Calculated properties

Mg₃ScAg₄ (Im-3m) / r2SCAN+rVV10 / density of states within about 0.4 eV of the Fermi level 0.530 states/eV per atom
Ti₄FeS₈ (C2/m), pressure: 10 GPa / GFN1-xTB (tight binding) (remark: doubtful: it relaxed to a cell whose proportions differ from the given one's by over 8%) / density of states within about 0.4 eV of the Fermi level 1.559 states/eV per atom
AuGaTe2 (I4/mcm) / DFT (LDA) / density of states within about 0.4 eV of the Fermi level 0.293 states/eV per atom
CuMnSb (I-4m2), (110) plane strained biaxially by +1.5% / DFT-PBEsol / density of states within about 0.4 eV of the Fermi level 0.402 states/eV per atom / largest spin moment on one atom 3.754 μB / energy relative to the unstrained cell 1.892 meV/atom / mean in-plane stress, positive in tension 1.373 GPa [experiment: unstrained CuMnSb (F-43m): ordered moment 3.4 μB (for Mn, 10 K, time-of-flight neutron powder diffraction refinement)]
Cs₂HgGeBr₆ (P4/mmm), (001) plane strained biaxially by -2% / DFT (LDA) / density of states within about 0.4 eV of the Fermi level 0.074 states/eV per atom
RhNiCuAl₃ (Cmcm) / DFT (LDA) / density of states within about 0.4 eV of the Fermi level 0.375 states/eV per atom
normal spinel CuGa₂O₄ / DFT-PBEsol / density of states within about 0.4 eV of the Fermi level 0.454 states/eV per atom / spin polarisation near the Fermi level -77.06 % / largest spin moment on one atom 0.614 μB
Re2WTiTe8 (Pm), at 1 GPa / DFT (LDA) / density of states within about 0.4 eV of the Fermi level 0.452 states/eV per atom